- Pb<sub>4</sub>CdS<sub>4</sub>Te (I4/m), ε_[100] = -0.5%, uniaxial: HSE06 calculated minimum direct band gap 1.501 eV, E<sub>strain</sub> 0.160 meV atom⁻¹, stress along the uniaxial loading direction (positive for tension) -0.348 GPa
- MgLa<sub>2</sub>HfO<sub>6</sub> (R-3), using the MgLa<sub>2</sub>GeO<sub>6</sub> cell parameters: RS-DDH calculated minimum direct band gap 6.915 eV
- CdSbO<sub>2</sub>F (P2<sub>1</sub>/m), ε_[010] = -2%, uniaxial: rev-vdW-DF2 calculated minimum direct band gap 2.151 eV
- TiZr<sub>3</sub>S<sub>4</sub>Se<sub>4</sub> (P3m1), +1% axial strain along [1-100] at fixed cross-section: r2SCAN+D3(BJ) calculated minimum direct band gap 0.621 eV
- AlGaO<sub>3</sub> (C2/c), +1.6% (001) biaxial strain: DD-r2SCANH calculated minimum direct band gap 6.344 eV [experiment: AlGaO3 (alloy, R-3c): band gap = 6.45 eV (film, XPS energy-loss onset)]
- 2H-YCuO<sub>2</sub> (P6<sub>3</sub>/mmc), +1.2% (10-10) biaxial strain: HSE06 calculated minimum direct band gap 4.123 eV
- BaAl<sub>2</sub>ZrO<sub>6</sub> (P2<sub>1</sub>/c), ε<sub>biax</sub> = +2.4% in the (001) plane, all other strains zero: HSE06@PBE calculated minimum direct band gap 5.644 eV
- C<sub>4</sub>H<sub>3</sub>N<sub>3</sub> (Pc): HSE06+D3(BJ) calculated minimum direct band gap 5.643 eV
- SrCl2 (Pnnm), on the lattice of CaCl2: PBE0 calculated minimum direct band gap 7.784 eV [experiment: unstrained SrCl2 (Fm-3m): band gap = 7.5 eV (Cl K and L2)]
- InBiSe2 (R3m), +0.5% uniaxial strain along [1-100]: DSH (remark: doubtful: the k-points may have missed a band edge, or a crossing of bands) calculated minimum direct band gap 0.605 eV
- Kr (P63/mmc): r2SCANh calculated minimum direct band gap 8.768 eV [experiment: Kr (Fm-3m): band gap = 11.6 eV (exciton series limit in absorption and reflection)]
- SnInSbTe<sub>4</sub>, free-standing 2D crystal: HSEsol calculated minimum direct band gap 0.996 eV
- Bi<sub>4</sub>P<sub>2</sub>Se<sub>3</sub> (P-3m1), using the Bi<sub>4</sub>As<sub>2</sub>Se<sub>3</sub> cell parameters: HSE12 calculated minimum direct band gap 0.962 eV
- RaSr<sub>2</sub>PdO<sub>5</sub> (Immm): HSE06 (remark: doubtful) calculated minimum direct band gap 1.336 eV
- Zn<sub>4</sub>Si<sub>3</sub>GeO<sub>12</sub> (P-1), at 5 gigapascals: HSE06 calculated minimum direct band gap 5.537 eV
- C<sub>14</sub>H<sub>18</sub>Ag<sub>2</sub>Cl<sub>4</sub>N<sub>2</sub> (C2/m), -3% (001) biaxial strain: HISS calculated minimum direct band gap 1.790 eV